Computed values

MAX-phase Ti2GaN, ε_[0001] = +2.25%, uniaxial; DFT-r2SCAN; lattice parameter a: 2.981 angstrom; cell parameter along the c axis: 13.55 angstrom; density ρ: 5.715 g/cm3; mean NN distance: 2.263 angstrom; shortest N–neighbor distance in the first coordination shell: 2.082 angstrom; longest N–neighbour distance in the first coordination sphere: 2.082 angstrom; vs lab value: unstrained Ti2GaN (P63/mmc): a = 3 Å; unstrained Ti2GaN (hexagonal, P63/mmc): density 5.75 g/cm³ (from lattice parameters)
ZrSnTe4 [Cmc21], ε_[010] = +2.25%, uniaxial; r²SCAN+D3(BJ); computed smallest valence-to-conduction band gap at the same k-point: 0.469 eV
Tl2Te (thallium(I) telluride) [P-3m1]; DFT (LDA); G_VRH: 13.53 GPa; Hill-averaged Young's modulus: 35.08 GPa; elastic stiffness coefficient c11: 53.50 GPa; elastic stiffness coefficient c12: 18.27 GPa; elastic stiffness coefficient c13: 23.95 GPa; elastic stiffness coefficient c33: 29.06 GPa
Sr5N2Se2 [C2/m]; DFT-PBEsol; volume per atom: 26 Å³/atom
PbWO4 (PWO) [I41/amd]; DFT-r2SCAN; elastic stiffness coefficient c13: 51.38 GPa; elastic stiffness coefficient c33: 141.5 GPa; elastic stiffness coefficient c44: 15.15 GPa; VRH Poisson's ratio: 0.386; longitudinal wave velocity of the polycrystalline aggregate: 3.630 km s⁻¹; speed of sound (shear waves, polycrystal): 1.564 km s⁻¹
C34H26 [P-1]; SCC-DFTB+LJ (tight binding); computed band-gap energy: 2.3 eV
Au4Pd4Ge [I4/mmm]; DFT (LDA) (remark: doubtful: it includes the strain energy of another functional's geometry); enthalpy of formation: -0.1 eV/atom
Na2Hg2CaBi2 [R-3m], -2% (0001) biaxial strain; DFT-r2SCAN; out-of-plane strain ε⊥ for the (0001) orientation: 1.974 %